K3CeAs2S8 (P21/c) was studied in MVS, where its largest spin moment on one atom equals 1.097 μB.
Ag4Mg5Tl (P4/mmm) (+1.5% biaxial strain in the (001) plane) was studied in LDA, where its density of states within about 0.2 eV of the Fermi level equals 0.295 states/eV per atom.
Within PBEsol, HfTiMo2O10 (#2) is found to have a volume of 16 Å³ per atom.
Ta6W5Nb (Immm) (-1% biaxial strain in the (001) plane) was studied in HSE06, where its density of states within about 0.4 eV of the Fermi level equals 0.721 states/eV per atom, its energy relative to the unstrained cell equals 3.587 meV/atom and its mean in-plane stress, positive in tension equals -3.275 GPa.
Cr5Fe3 (#65) was studied in MACE-MPA-0 (machine-learned potential) (remark: without LO-TO splitting), where its highest zone-center phonon frequency equals 264 cm⁻¹.
Within HSE06+D3, C9F5N (P-1) is found to have a calculated band gap of 3.7 eV.
SrMoPO2 (P4/mmm) (at 16 GPa) was studied in HSE06, where its density of states within about 0.2 eV of the Fermi level equals 0.183 states/eV per atom.
A-type Y2O3 (uniaxially strained by -1.2% along [1-100]) was studied in PBEsol, where its volume equals 13 Å³ per atom. Experimentally, unstrained Y2O3 (Ia-3) has a volume of 14.87 Å³/atom (diffraction).
Fe11Si (#65) (pressure: 3 GPa) was studied in SevenNet-0 (machine-learned potential), where its volume equals 11 Å³ per atom.
Pr2O2Se (#164) (keeping the Pr2O2S lattice) was studied in WC, where its density of states within about 0.2 eV of the Fermi level equals 2.428 states/eV per atom, its spin polarisation near the Fermi level equals 100 % and its largest spin moment on one atom equals 1.895 μB.
AuInS2 (#84) ((001) in-plane biaxial strain of +1%, no out-of-plane cell relaxation) was studied in LAK (remark: doubtful), where its hole mass (harmonic mean over directions) equals 1.544 m_e.
Within MACE-MPA-0 (machine-learned potential), CsNa2SbSe4 (#121) (uniaxially strained by +0.8% along [100]) is found to have an energy relative to the unstrained cell of 0.172 meV/atom and a uniaxial stress, positive in tension of 0.188 GPa.